Calculated properties

HSE06 run on Cu2MgSiSSe3 (Cm), biaxially strained by +0.8% in the (001) plane finished: computed smallest valence-to-conduction band gap at the same k-point = 2.186 eV, hole effective mass (harmonic mean over directions) = 0.507 m_e, energy relative to the unstrained structure = 0.686 meV/atom, mean in-plane normal stress in the tension-positive convention = 0.631 GPa
MACE-MPA-0 (machine-learned potential) run on CuCoRhTi (Pmmm) finished: Voigt–Reuss–Hill shear modulus = 84.69 GPa, Hill Young's modulus E_H = 222.4 GPa, VRH Poisson's ratio = 0.313, longitudinal wave speed c_L in a polycrystal = 5.958 km s⁻¹, aggregate shear-wave velocity V_S = 3.107 km s⁻¹, Θ_D (elastic) = 441.0 K
r2SCAN run on wurtzite CdTe (P63mc) finished: average volume per atom = 35 Å³/atom; vs experiment: CdTe (F-43m): volume = 34.01 Å³/atom (diffraction)
SevenNet-l3i5 (machine-learned potential) run on ordered Mg0.8Zn0.2Se (R-3m) (remark: without LO-TO splitting) finished: maximum zone-center phonon frequency (no LO-TO splitting) = 288 cm-1